crystal & symmetry & expt. & functional & E$_{form}$ [eV/atom] \\
\hline
B11 Li6 O22 Rb5 & C2 & - & r²SCAN+rVV10 & -2.5 \\
Ag2 O2 Pd1 & Immm & - & PBE & -0.2 \\
ceria (CeO$_2$) & - & formation enthalpy -1090.4 kJ/mol (cubic, 298 K) & rev-vdW-DF2 & -3.6 \\
Ho1 O4 V1 & I4$_1$/amd & - & vdW-DF3-opt2 & -3.2 \\
Magnéli phase V$_5$O$_9$ & P-1 & formation enthalpy -3393 kJ/mol (powder, 298.15 K, combustion calorimetry) & rev-vdW-DF2 & -2.5 \\
Er2CdS4 & Fd-3m & - & PBE & -1.7 \\
InCl3 & C2/m & formation enthalpy -128.4 kcal/mol (298 K) & PET-MAD (a learned potential that was trained on r²SCAN), at its own relaxed structure and not DFT's & -1.4 \\
Ba1 In2 O4 & P2$_1$/c & - & r²SCAN & -2.1 \\